Computed values

PET-OMat-S (machine-learned potential) gives intermetallic Ag5CuSn2 (Pm, monoclinic) a bulk modulus of 75 GPa.
HSE06@PBE gives ordered Ge1.5Si1.5N4 (R3, rhombohedral) (+1.5% axial strain in the [0001] direction) a theoretical band gap of 4.43 eV.
DFT (PBE) gives ordered InTe0.5S0.5 (Ima2, orthorhombic) (remark: doubtful: the gap is so narrow that the bands may be crossed or inverted) a theoretical smallest direct gap of 0.055 eV.
DFT (PBEsol) gives Ta3VO10 (Pm) (at 2.5 GPa) a volume of 13.2 Å³/atom.
BKS (force field) gives beta-quartz silicon(IV) oxide a volume of 13.8 Å³/atom. In experiments on SiO2 (P6222), the volume is 13.23 Å³/atom (diffraction).
DFT (PBEsol) predicts that the copper chromium telluride CuCrTe2 (P-4m2, tetragonal) (under uniaxial strain of +2% in the [100] direction, other dimensions fixed) has a density of states within about 0.2 eV of the Fermi level of 0.499 states/eV per atom, a spin polarisation near the Fermi level of 99.29 %, a largest spin moment on one atom of 3.176 μB, an energy relative to the unstrained cell of 2.353 meV/atom and a uniaxial stress, positive in tension of 1.516 GPa.
PBE0@PBE gives Cd4GeSiO8 (P3m1) a theoretical band gap of 3.43 eV.
PET-OMAD-S (machine-learned potential) gives NbAs (niobium monoarsenide) (I4_1md, tetragonal) (remark: without LO-TO splitting) a highest zone-center phonon frequency of 272 cm-1. Measurements on it find a highest zone-centre phonon of 275 cm⁻¹ (body-centred tetragonal, non-centrosymmetric (C4v), single crystal, 300 K, Raman spectroscopy).